Computed values

* monoclinic SnGeSiN4 in P21/m, no. 11: HSE06+D3(BJ) computed smallest direct gap 3.215 eV
* orthorhombic Sb2Se3: HSE06@PBE computed smallest direct gap 1.251 eV [observed: smallest direct gap = 1.17 eV (orthorhombic, 298 K)]
* wurtzite InP in P63mc, (11-20) surface, 8.3 Å film: PBE+D4 computed smallest direct gap 1.528 eV [observed: InP (P63mc): band gap = 1.42 eV (nanostructure, 300 K, photoluminescence)]
* orthorhombic Ca2SnO4 in Pbam, no. 55: PBE+rVV10L computed smallest direct gap 2.860 eV [observed: band gap = 5.05 eV]